DFT results

According to r2SCAN, TaNbCo8Al2 (P3m1, No. 156) has a lattice constant a of 4.735 Å and a lattice constant c of 7.687 Å. At the r2SCAN level, silver incorporated on the platinum sublattice in SrPtH4 (Immm, No. 71) (1 in every 6 substituted) shows a lattice constant a of 4.253 Å, a lattice constant b of 4.965 Å, a lattice constant c of 7.043 Å, a mean distance from the doped site to its 4 nearest neighbours of 1.684 Å and a change in volume per atom of 0.504 %. According to r2SCAN, iridium incorporated on the cobalt sublattice (site 1 of 7) in Rh5Co7 (P3m1, No. 156) (dopant: Ir, 14.3%) has a lattice constant a of 2.637 Å, a lattice constant c of 25.05 Å, a mean distance from the doped site to its 12 nearest neighbours of 2.680 Å and a change in volume per atom of 2.229 %. At the r2SCAN level, YCuAl (P-62m, No. 189) (remark: doubtful: the k-mesh, or the interpolation on it, may be too coarse) shows a lattice constant a of 7.178 Å and a lattice constant c of 3.832 Å. When it is measured, a = 7.036, c = 4.03 Å (Fe2P type). At the r2SCAN level, MgAg5Zn2 (I4/mcm, No. 140) shows a lattice constant a of 7.010 Å and a lattice constant c of 10.91 Å. According to r2SCAN, Ga3BN2P2 (P3m1, No. 156) has a lattice constant a of 3.341 Å, a lattice constant c of 11.27 Å, a density of 4.725 g/cm³, a mean distance to the nearest neighbour of 1.922 Å and a shortest distance between two atoms of 1.585 Å. At the r2SCAN level, NbTa3C2 (C2/m, No. 12) shows a lattice constant a of 9.906 Å, a lattice constant b of 6.240 Å, a lattice constant c of 7.325 Å, a density of 13.13 g/cm³, a mean distance to the nearest neighbour of 2.192 Å and a β of the conventional cell of 132.5 °. According to PBEsol, Zr substituting for Pu in PuH2 (Fm-3m) (1 in 8) (remark: not the ground state) has a lattice constant a of 5.179 Å, a mean distance from the doped site to its 8 nearest neighbours of 2.089 Å and a change in volume per atom of -3.774 %. According to HSE06, LaO2 (C2/m, No. 12) has a lattice constant a of 6.799 Å, a lattice constant b of 4.102 Å and a lattice constant c of 6.690 Å. According to PBEsol, CrZrCN (R3m, No. 160) (remark: not the ground state) has a lattice constant a of 3.140 Å, a lattice constant c of 14.59 Å, a density of 6.765 g/cm³, a mean distance to the nearest neighbour of 2.135 Å and a shortest distance between two atoms of 2.076 Å. According to r2SCAN, manganese incorporated on the cobalt sublattice in TaCoCuAl (F-43m, No. 216) (1 in every 8 substituted) (remark: doubtful) has a lattice constant a of 5.977 Å, a mean distance from the doped site to its 8 nearest neighbours of 2.594 Å and a change in volume per atom of 0.945 %. At the HSE06 level, barium incorporated on the strontium sublattice in strontium peroxide (SrO2) (Cmcm, No. 63) (dopant: Ba, 12.5%) shows a lattice constant a of 5.231 Å, a lattice constant b of 8.274 Å, a lattice constant c of 4.943 Å, a mean distance from the doped site to its 8 nearest neighbours of 2.642 Å and a change in volume per atom of 2.687 %. At the r2SCAN level, antimony incorporated on the tellurium sublattice (site 2 of 3) in Cd6SSe2Te3 (Cm, No. 8) (dopant: Sb, 16.7%) shows a lattice constant a of 16.49 Å, a lattice constant b of 4.380 Å, a lattice constant c of 10.74 Å, a mean distance from the doped site to its 4 nearest neighbours of 2.773 Å and a change in volume per atom of -0.330 %. At the r2SCAN level, cadmium incorporated on the gallium sublattice in alpha-gallium oxide (R-3c, No. 167) (1 in every 28 substituted) shows a lattice constant a of 5.008 Å, a lattice constant c of 13.49 Å, a mean distance from the doped site to its 6 nearest neighbours of 2.189 Å and a change in volume per atom of 1.312 %. At the r2SCAN level, Pb substituting for Ru in B2 TiRu (Pm-3m) (6.25% Pb) shows a lattice constant a of 3.089 Å, a mean distance from the doped site to its 8 nearest neighbours of 2.780 Å and a change in volume per atom of 2.219 %. At the HSE06 level, mercury incorporated on the thallium sublattice in ScAgTl2F6 (I4/m, No. 87) (1 in every 6 substituted) shows a lattice constant a of 6.237 Å, a lattice constant c of 8.984 Å, a mean distance from the doped site to its 8 nearest neighbours of 2.931 Å and a change in volume per atom of -0.870 %. At the PBEsol level, yttrium incorporated on the strontium sublattice (12-fold site) in Sr6ZnIn (C2/m, No. 12) (1 in every 24 substituted) shows a lattice constant a of 7.985 Å, a lattice constant b of 7.989 Å, a lattice constant c of 10.84 Å, a mean distance from the doped site to its 12 nearest neighbours of 4.078 Å and a change in volume per atom of -1.830 %. According to PBEsol, Mn7Fe (Fm-3m, No. 225) has a lattice constant a of 6.922 Å. According to PBEsol, hafnium incorporated on the plutonium sublattice in plutonium trihydride (PuH3) (P63/mmc, No. 194) (1 in every 6 substituted) (remark: not the ground state) has a lattice constant a of 3.613 Å, a lattice constant c of 6.450 Å, a mean distance from the doped site to its 11 nearest neighbours of 2.110 Å and a change in volume per atom of -4.686 %. According to r2SCAN, Ge substituting for Ga (site 2 of 3) in Ca2Au3Ga4Al (C222) (1 in 12) has a lattice constant a of 5.890 Å, a lattice constant b of 5.892 Å, a lattice constant c of 11.45 Å, a mean distance from the doped site to its 8 nearest neighbours of 2.798 Å and a change in volume per atom of 0.114 %. At the HSE06 level, antimony incorporated on the sulfur sublattice (5-fold site) in CsPS3 (Immm, No. 71) (1 in every 18 substituted) shows a lattice constant a of 7.348 Å, a lattice constant b of 9.583 Å, a lattice constant c of 9.688 Å, a mean distance from the doped site to its nearest neighbour of 2.433 Å and a change in volume per atom of 2.477 %. At the r2SCAN level, TiMo5PtAl (Pmm2) shows a lattice constant a of 4.961 Å, a lattice constant b of 4.998 Å and a lattice constant c of 4.966 Å. At the r2SCAN level, manganese incorporated on the chromium sublattice (3-fold site) in Cr23C6 (Fm-3m, No. 225) (1 in every 23 substituted) shows a lattice constant a of 10.47 Å, a mean distance from the doped site to its 3 nearest neighbours of 2.054 Å and a change in volume per atom of -0.358 %. At the r2SCAN level, Ta4AlS8 (F-43m, No. 216) shows a lattice constant a of 9.976 Å. At the HSE06 level, tantalum dioxide (TaO2) (P21/c, No. 14) shows a lattice constant a of 5.684 Å, a lattice constant b of 4.859 Å, a lattice constant c of 5.701 Å, a density of 10.12 g/cm³, a mean distance to the nearest neighbour of 1.972 Å and a β of the conventional cell of 117.4 °. Experiment gives TaO2 (phase not stated) a density of 10 g/cm³ (tetragonal). At the r2SCAN level, indium incorporated on the ruthenium sublattice in TiSi2-type RuAl2 (1 in every 8 substituted) shows a lattice constant a of 4.726 Å, a lattice constant b of 8.083 Å, a lattice constant c of 8.994 Å, a mean distance from the doped site to its 10 nearest neighbours of 2.762 Å and a change in volume per atom of 4.158 %. According to r2SCAN, Sr2Au7Zn (P-4m2, No. 115) has a lattice constant a of 4.163 Å and a lattice constant c of 12.79 Å. According to r2SCAN, tungsten incorporated on the chromium sublattice in Y2CrMoCSi2 (Cm, No. 8) (1 in every 4 substituted) has a lattice constant a of 10.86 Å, a lattice constant b of 3.786 Å, a lattice constant c of 7.079 Å, a mean distance from the doped site to its nearest neighbour of 1.985 Å and a change in volume per atom of 1.319 %. At the HSE06 level, Al6AsSb5 (Cm, No. 8) shows a lattice constant a of 18.73 Å, a lattice constant b of 4.308 Å and a lattice constant c of 8.620 Å. According to r2SCAN, famatinite-type Cu3SbSe4 has a lattice constant a of 5.661 Å and a lattice constant c of 11.30 Å. In the lab, it shows a = 5.654, c = 11.256 Å (298 K). At the r2SCAN level, GaAl2B2As5 (R3m, No. 160) shows a lattice constant a of 3.769 Å and a lattice constant c of 46.68 Å. According to rVV10, 1T-vanadium disulfide has a lattice constant a of 3.245 Å and a lattice constant c of 5.818 Å. In experiments on it, a = 3.22 Å.